Calculated properties

PBEsol run on tetragonal KCdAs (P4/nmm) (remark: without LO-TO splitting) finished: top zone-centre optical mode = 176 1/cm
RPBE run on B1 ScS finished: DOS within ~0.2 eV of EF = 0.568 states/eV per atom, Fermi-surface average of vF = 6.901 10⁵ m/s, ħω_p (directional average) = 6.359 eV, directionally averaged resistivity–mean free path product = 8.898 10⁻¹⁶ Ω m²
EAM (force field) run on tetragonal CuWAl6 (P4/mmm) finished: elastic constant C44 = 43.75 GPa, Voigt-Reuss-Hill Poisson ratio ν_VRH = 0.325, speed of sound (longitudinal, polycrystalline) = 4.973 km s⁻¹, transverse wave speed cT in a polycrystalline solid = 2.532 km s⁻¹, Debye temperature from elastic constants = 333.7 K
PET-OMat-S (machine-learned potential) run on GaBAs2 (R3m), +0.8% biaxial strain in the (0001) plane finished: ΔE vs. the undeformed cell = 1.261 meV atom⁻¹, mean biaxial stress (tension positive) = 1.322 GPa
WC run on AuSn2 (Fm-3m) finished: DOS within ~0.2 eV of EF = 0.534 states/eV per atom, Fermi-surface average of vF = 9.611 10⁵ m/s
PET-OMat-S (machine-learned potential) run on tetragonal Mg2ZnO3 (I4/mmm), (001) biaxial strain, ε = +0.75% finished: ΔE vs. the undeformed cell = 0.861 meV atom⁻¹, mean biaxial stress (tension positive) = 1.833 GPa
PBEsol run on magnesite (MgCO3) (R-3c) finished: reciprocal of the direction-averaged inverse hole effective mass = 3.155 m_e
PET-OMAD-S (machine-learned potential) run on tetragonal NbAs (I41md), P = 10 GPa finished: V/N = 16.2 Å3/atom [experimental value: NbAs (I41md) at ambient pressure: volume = 17.39 Å³/atom (diffraction)]